Calculated properties

9R-barium ruthenium trioxide (R-3m, #166), -0.8% uniaxial strain parallel to [0001] by HSE12s+SOC -> volume 13.6 Å³/atom [lab value: unstrained BaRuO3 (R-3m): volume = 13.78 Å³/atom (diffraction)]
HfScPdAu3 (Imm2) by PET-OMat-S (machine-learned potential) -> volume 18.2 Å³/atom
BaZnO$_{2}$ (barium zinc oxide) (Cmcm, #63) by DFT (r2SCAN) -> volume 15.5 Å³/atom [lab value: BaZnO2 (P3121): volume = 16.84 Å³/atom (diffraction)]
Ba$_{3}$Br$_{5}$Cl (Amm2, #38) by DFT (PBEsol) -> volume 32.0 Å³/atom